Mo3Fe3SiP2 (P-62m) by DFT (r2SCAN) => B_0 220 GPa
Li₄MgZr₃N₆ (R-3m), neutral missing N atom (VN), N-rich regime by DFT (r2SCAN) => formation enthalpy 4.09 eV
(001) CsLaIr₄Ge₂Si₂ surface (P4/mmm) by DFT (PBEsol) => surface energy σ 0.33 J m-2
(110) AgTaO₃ surface (Pnma) by DFT (r2SCAN) (remark: perhaps lowered by a distortion) => surface energy σ 1.00 J m-2
NaAlGeTe₄ (I-4) by DD-RSH-CAM with spin-orbit coupling => theoretical E_g^dir − E_g (DD-RSH-CAM) 0.52 eV
Yb₂Mo₃O₁₂ (P-42₁m) by DFT (r2SCAN) => mass per unit volume 4.94 g/cc, energy relative to the most stable decomposition products -34 meV atom⁻¹, cohesive energy 5.81 eV per atom
LaScGe (I4/mmm), spin-unpolarized by DFT (r2SCAN) => cell volume per atom 25.9 Å³ per atom
(As4SeS2)(As4S3) (P1) by hybrid DFT (HSE06) => theoretical smallest direct band-gap energy E_g,dir 2.84 eV
(-111) TlBa₆Sr₆(O₂)₁₃ surface (P-1) by DFT (r2SCAN) (remark: may be polar) => surface energy σ 0.57 J m-2
Hf₄Ta₂PbB₈Bi (Imm2) by DFT (r2SCAN) => mass per unit volume 11.75 g/cc, cohesive energy 6.77 eV per atom, density of states at the Fermi level 0.245 per eV per atom
FeNb₂O₆ (Pbcn) by DFT (r2SCAN) (remark: the magnetic order is undecided) => magnetization M 0.44 Bohr magnetons per atom
Cs₂RbLuH₆ (Amm2) by DFT (r2SCAN) => cell volume per atom 21.3 Å³ per atom
Li2Ba2AgAsTe2 (P63/mmc) by r2SCAN+rVV10 => cell volume per atom 29.3 Å³ per atom
In3GaN4 (Cm), (31-3) surface by r2SCAN+rVV10 => surface energy σ 1.70 J m-2
Mn₂Pd₉Br (P-4m2) by DFT (r2SCAN) => shear modulus G 30 GPa, elastic modulus 76 GPa
WRu15Si16 (Fm-3m) by DFT (r2SCAN) => mass per unit volume 8.95 g/cc, energy relative to the most stable decomposition products 38 meV atom⁻¹, cohesive energy 6.13 eV per atom, density of states at the Fermi level 0.17 per eV per atom
ThOs2B2 (Fddd) by DFT (r2SCAN) => heat of formation -0.57 eV per atom
Ni₂GeSi₃ (R-3m) by DFT (r2SCAN) => magnetization M 0.00 Bohr magnetons per atom
SrLaInSeS3 (Pnma) by r2SCAN+rVV10 => cell volume per atom 24.8 Å³ per atom
Y₄Zr₅W₂C₈ (C2/m) by DFT (r2SCAN) => heat of formation -0.58 eV per atom
Sc₂Sn₃Cl₁₂ (Pm), In replacing Sn (InSn) by derived from HSE06, and from the study of a defect (r2SCAN+rVV10, against HSE06's band edges) => energy distance of the dopant acceptor level from the valence or conduction band edge, whichever is closer 1.70 eV
Ag₂Te (Cc), spin-unpolarized by r2SCAN+rVV10 => heat of formation -0.03 eV per atom; vs measured: Ag2Te (P21/c): formation enthalpy -37.3 kJ/mol
(21-30) Li₃Ga₂N₃ surface (P6₃mc) by DFT (r2SCAN) => surface energy σ 1.16 J m-2
(110) Ba₂Sr₂O(O₂)₃ surface (P4/mmm) by band alignment in G0W0 (on r2SCAN's bands) (remark: the crystal distorts in a learned potential) => IP (G0W0) 4.61 eV, G0W0 electron affinity 0.38 eV
Zr₂₄RuW₇N₄₈ (Cm) by DFT (r2SCAN) => mass per unit volume 7.08 g/cc, cohesive energy 6.73 eV per atom
LiBaTeF (P4/nmm) by DFT (r2SCAN) => magnetization M 0.00 Bohr magnetons per atom
Hg₂PdAu₂F₁₈ (P-3) by r2SCAN+rVV10 => heat of formation -1.30 eV per atom
(01-11) Sr₄ZrIr₂O₉ surface (P321) by DFT (r2SCAN) (remark: may be polar) => surface energy σ 1.36 J m-2
FeAlGe₂O₇ (P-1) by r2SCAN+U => mass per unit volume 5.43 g/cc, energy relative to the most stable decomposition products 43 meV atom⁻¹
Sn2GeO6 (P42/mnm) by hybrid DFT (HSE06) => magnetization M 0.00 Bohr magnetons per atom
CuZn₁₄Ga₃Al₆TaV₇N₃₂ (P1) by DFT (r2SCAN) => heat of formation -0.79 eV per atom
m-HfO₂ by hybrid DFT (HSE06) => heat of formation -3.64 eV per atom; vs measured: formation enthalpy -1144.7 kJ/mol (monoclinic, 298 K)